r²SCAN run on Zr6RuSb2 (P-62m) finished: ρ (I ∥ a) at room temperature = 240 μΩ cm, c-axis resistivity at room temperature = 64 μΩ cm
r²SCAN run on Zr5ZnSb3 (P63/mcm) finished: ρ (I ∥ a) at room temperature = 55 μΩ cm, c-axis resistivity at room temperature = 38 μΩ cm
r²SCAN run on WC-type vanadium nitride finished: ρ (I ∥ a) at room temperature = 19 μΩ cm, c-axis resistivity at room temperature = 21 μΩ cm [observed: VN (Fm-3m): resistivity = 85 μΩ cm (295 K, handbook value); VN (NaCl type, Fm-3m): resistivity = 85.9 μΩ cm (298 K)]
r²SCAN run on Nb5Ge3B (P63/mcm) finished: ρ (I ∥ a) at room temperature = 51 μΩ cm, c-axis resistivity at room temperature = 37 μΩ cm